Calculated properties

Q: What does r2SCAN give for LiMnMoO4F (#9)?
A: The bulk modulus B_0 is 41 GPa.

Q: What does r2SCAN give for Ba5YO6 (C2/m)?
A: The bulk modulus B_0 is 82 GPa.

In the lab, Cr3Te4 (C2/m) shows a bulk modulus of 43 GPa (powder, synchrotron XRD in diamond anvil cell to 30 GPa).
Task: estimate the r2SCAN result for monoclinic Cr3Te4.
Answer: bulk modulus B_0 53 GPa

Task: estimate the r2SCAN result for FrK2As (#164).
Answer: bulk modulus B_0 12 GPa

Q: What does r2SCAN+U give for AlWO4 (#11)?
A: The bulk modulus B_0 is 129 GPa.

Q: What does r2SCAN+U give for YCu3InTc3O12 (#148)?
A: The bulk modulus B_0 is 219 GPa.

In experiments on YCrO3 (Pnma), the bulk modulus is 208.4 GPa.
Task: estimate the r2SCAN+U result for YCrO3 (#161).
Answer: bulk modulus B_0 159 GPa

Q: What does r2SCAN give for Tl6Ba6Hf4IrTa7O36 (R-3m)?
A: The bulk modulus B_0 is 165 GPa.

Q: What does r2SCAN give for Bi4IrO9 (#167)?
A: The bulk modulus B_0 is 50 GPa.

Q: What does r2SCAN give for LuFe3CoB (#191)?
A: The bulk modulus B_0 is 156 GPa.

Task: estimate the r2SCAN+rVV10 result for Ni3CuGeSi3 (#6).
Answer: bulk modulus B_0 157 GPa

Q: What does r2SCAN give for Ta19Ir18Cu3 (P4/mmm)?
A: The bulk modulus B_0 is 279 GPa.

Q: What does r2SCAN give for Be3SiB2 (#144)?
A: The bulk modulus B_0 is 163 GPa.

Task: estimate the PBEsol result for ScTi14FeC15H (I-4m2).
Answer: bulk modulus B_0 249 GPa

Experiment gives AgBr (Fm-3m) a bulk modulus of 40.6 GPa (rock salt, single crystal, from stiffness constants).
Task: estimate the r2SCAN+rVV10 result for bromargyrite (AgBr).
Answer: bulk modulus B_0 50 GPa

Q: What does LDA give for Nb3Mn3GaGe2 (#189)?
A: The bulk modulus B_0 is 206 GPa.

Task: estimate the PBEsol result for CoRu2 (#164).
Answer: bulk modulus B_0 299 GPa

Task: estimate the r2SCAN+U result for LiV2O4 (#74).
Answer: bulk modulus B_0 124 GPa

Q: What does r2SCAN+U give for CrTiO4 (#33)?
A: The bulk modulus B_0 is 229 GPa.

Q: What does r2SCAN give for Ru3H (#182)?
A: The bulk modulus B_0 is 324 GPa.

Task: estimate the PBEsol result for Ta2WC2 (#139).
Answer: bulk modulus B_0 314 GPa

Q: What does r2SCAN give for Ba2Si(BF4)2F6 (#146)?
A: The bulk modulus B_0 is 36 GPa.

Experimentally, TaC (rock salt, Fm-3m) has a bulk modulus of 283 GPa (single crystal, from measured single-crystal elastic constants).
Q: What does r2SCAN give for TaC (#194) (spin-unpolarized)?
A: The bulk modulus B_0 is 339 GPa.

Q: What does r2SCAN give for Mn5FeIr2 (#123)?
A: The bulk modulus B_0 is 155 GPa.

Task: estimate the r2SCAN result for ScWB4 (Cmmm).
Answer: bulk modulus B_0 238 GPa

Task: estimate the r2SCAN+rVV10 result for CrPS4 (#12).
Answer: bulk modulus B_0 32 GPa

Task: estimate the r2SCAN+rVV10 result for Rb2PdCr2Te4 (#69).
Answer: bulk modulus B_0 19 GPa

Task: estimate the r2SCAN result for LaLuMn4Ge4 (#123).
Answer: bulk modulus B_0 82 GPa

In the lab, CrVO4 (Cmcm) shows a bulk modulus of 63 GPa (orthorhombic CrVO4-type (phase III), 300 K, high-pressure powder XRD).
Task: estimate the r2SCAN+U result for orthorhombic CrVO4 (Cmcm).
Answer: bulk modulus B_0 109 GPa

Task: estimate the r2SCAN result for CaHf2O5 (#14).
Answer: bulk modulus B_0 196 GPa

Task: estimate the r2SCAN+rVV10 result for stannite Ag2CdGeSe4 (I-42m).
Answer: bulk modulus B_0 55 GPa

Q: What does r2SCAN give for Cs2Mn3S4 (Ibam)?
A: The bulk modulus B_0 is 29 GPa.